Simulation summary

* AlMg₃Ba₂ in #166: HSEsol volume 30.8 A^3/atom; vs measured: AlMg3Ba2 (P63/mmc): volume 29.41 Å³/atom (293 K, diffraction)
* Si4GeSn3 in P2, -1.2% uniaxial strain along [001]: AM05 volume 25.4 A^3/atom
* NiCd in #166: optB86b-vdW volume 15.4 A^3/atom; vs measured: NiCd (Fd-3m): volume 15.41 Å³/atom (293 K, diffraction)
* Al₄Ni₃Ru in #123: GGA-PBEsol volume 12.1 A^3/atom
* Al₄In₂P₃As₃ in #156: GGA-PBEsol volume 23.2 A^3/atom
* NiCu3 in Pm-3m: HSE volume 11.5 A^3/atom
* CaWS4 in I41/a: r²SCAN volume 24.4 A^3/atom
* TiSi in #194: r²SCAN volume 14.8 A^3/atom
* AgVGe in P4/nmm: BLYP volume 18.1 A^3/atom
* rhombohedral TiBaO₃, (112̄0) biaxial strain, ε = +1.6%: DFT-LDA volume 12.7 A^3/atom; vs measured: unstrained TiBaO3 (R3m): volume 12.84 Å³/atom (diffraction)
* HfSn2S4Se2 in Cm, +1.2% biaxial strain in the (001) plane: rVV10 volume 25.1 A^3/atom
* TiNbSi in #139: MS0 volume 15.7 A^3/atom
* MgS in #12: r2SCAN+D3(BJ) volume 23.2 A^3/atom; vs measured: MgS (Fm-3m): volume 17.61 Å³/atom (diffraction)
* Pt₂NbCd in #123: optB88-vdW volume 17.1 A^3/atom
* CsCuC2 in P4/mmm: LDA+SOC volume 25.9 A^3/atom
* AuNb₄ in #87: HSE volume 17.8 A^3/atom
* PdPtTa₂ in #65: BEEF-vdW volume 16.6 A^3/atom
* Ga₅N₃As₂ in #160: r²SCAN volume 15.5 A^3/atom
* Cu₅Rh in #123: HSE volume 12.3 A^3/atom
* SnAuHf₄N₂ in #187: GGA-PBEsol volume 15.9 A^3/atom
* Hg₄S₃Te in #31: optB88-vdW volume 28.0 A^3/atom
* SnCu₈Si in #83: MACE-MPA-0 (machine-learned potential) volume 12.9 A^3/atom
* monoclinic Y2O3 in C2/m, +0.75% uniaxial strain along [100]: r²SCAN volume 13.8 A^3/atom; vs measured: unstrained Y2O3 (Ia-3): volume 14.91 Å³/atom (diffraction)
* SiGe4C in P3m1, at 6 GPa: vdW-DF3-opt2 volume 17.8 A^3/atom